compound & symmetry & system & measured & method & remark & theoretical VBM–CBM gap [eV] \\
\hline
CaPbTe$_2$ & P4/mmm, tetragonal & - & - & LDA & - & 0.95 \\
tetragonal strontium nickel tungstate & - & ε_[001] = +1%, uniaxial & Sr2NiWO6 (I4/m): optical gap 3.17 eV (from a Tauc plot for direct transitions, at room temperature, by diffuse reflectance, on a powder) & HSEsol & - & 3.80 \\
TiNiSi4 & F222 & on the lattice of TiNiGe4 & - & HSE06 & - & 0.00 \\
WTa2VC3 & R3m & - & - & AM05 & - & 0.00 \\
Fe$_2$RuMn$_3$Ni$_2$ & R3m, rhombohedral & - & - & r2SCAN & doubtful & 0.00 \\
Ti$_3$MoCoAl$_5$ & P4mm, tetragonal & - & - & N12 & - & 0.00 \\
Pd$_2$AuAgSn$_4$ & P$\bar{3}$m1, trigonal & ε_[0001] = +1%, uniaxial & - & HSE06 & - & 0.00 \\
UCoGa$_5$ & P4/mmm, tetragonal & ε_[001] = +1%, uniaxial & unstrained UCoGa5 (P4/mmm): band gap 0 eV (a metal, no gap) & MS-B86bl & - & 0.00 \\